compound  symmetry  system  observed  theory  atomic volume [Å3/atom]
ordered Si₀.₅Sn₀.₅  P3̄m1  -  -  DFT-LDA  26.3
MnPtGa  P6₃/mmc  (0001) in-plane biaxial strain of -0.8%  unstrained MnPtGa (P63/mmc): volume 15.08 Å³/atom (diffraction)  SevenNet-0 (machine-learned potential)  15.0
Ga2TeSe  P-6m2  P-6m2 order with 30% unlike pairs  -  PBE+D3(BJ)  27.3
GeSi3  C2/m  +0.75% uniaxial strain along [100]  -  MACE-MPA-0 (machine-learned potential)  21.2
ordered BiGa₀.₅In₀.₅S₃  P6̄m2  uniaxial [0001] strain of +1.5%  -  SevenNet-0 (machine-learned potential)  25.3
HfSnSe₄  Imma  -  -  PET-OMAD-S (machine-learned potential)  25.6
Sb  P4/mmm  -  Sb (R-3m): volume 29.99 Å³/atom (78 K, diffraction)  r²SCAN+rVV10  29.1
H2TaNbO6  R-3  -  -  SevenNet-l3i5 (machine-learned potential)  9.1
Ti2CO2  I-4m2  at 3 GPa  -  MACE-MPA-0 (machine-learned potential)  11.9
rutile WO2  P42/mnm  -  WO2 (P21/c): volume 11.09 Å³/atom (diffraction)  GGA-PBEsol  10.9
Cs₂ZrBr₃I₃  R3m  (0001) in-plane biaxial strain of +3%  -  r²SCAN  43.9
ordered Sn₀.₂₅Si₀.₂₅Ge₀.₅  P3m1  -  -  DFT-LDA  23.8
ScTi₆Nb  P6̄m2  -  -  GGA-PBEsol  17.5
ZnGeO₃  Pnma  -  -  rigid-ion Morse (force field)  9.3
SnMoS₄  P6̄m2  (0001) in-plane biaxial strain of +2.4%  -  vdW-DF-C09  20.2
SbFeO₃  R3c  (0001) in-plane biaxial strain of +0.5%  -  GGA-PBEsol  12.4
Pb₂TiSnO₆  Pmm2  -  -  GGA-PBEsol  13.2
HgSO₄  Pmn2₁  -  volume 12.59 Å³/atom (diffraction)  GGA-PBE  13.8
In₄AlNAs₄  Cm  -  -  SevenNet-l3i5 (machine-learned potential)  24.4
paraelectric LiNbO₃  R3̄c  -  volume 10.29 Å³/atom (diffraction)  GGA-PBE  11.0
Ba₂SrTi₃O₉  Amm2  -  -  GGA-PBE  13.0
ordered Ga₀.₄Al₀.₆As₀.₈Sb₀.₂  R3m  -  -  GGA-PBEsol  24.2
GaB₅N₄P₂  Amm2  pressure: 1.5 GPa  -  GFN1-xTB (tight binding)  11.8
ordered CdS₀.₅Se₀.₅  P3m1  -  -  PBE+D3(BJ)  26.7
Pb₆SnSe₇  I4/mmm  uniaxial [001] strain of -1%  -  GFN1-xTB (tight binding)  25.2
B₂AlSb₃  P3m1  -  -  GGA-PBEsol  21.1
Co3NiSi4  R3  -  -  PET-OMat-S (machine-learned potential)  11.0
NaCl  -  pressure: 2 GPa  NaCl (Fm-3m) at ambient pressure: volume 22.19 Å³/atom (diffraction)  PET-OMat-S+D3(BJ) (machine-learned potential)  20.4
ordered Zr₀.₅Ti₀.₅Se₂  P4/nbm  -  Zr0.5Ti0.5Se2 (P2/m): volume 23.13 Å³/atom (diffraction)  CHGNet 0.3.0 (machine-learned potential)  23.6
ordered Cd₀.₅Mg₀.₅Ga₂O₄  F4̄3m  (001) in-plane biaxial strain of -1%  -  SevenNet-0 (machine-learned potential)  11.3
Zr₂WVO₈  Cmmm  (001) in-plane biaxial strain of -1.5%  -  MACE-MPA-0 (machine-learned potential)  12.3
SrAg₄Sb₂  R3̄m  -  volume 23.19 Å³/atom (295 K, diffraction)  revPBE  25.0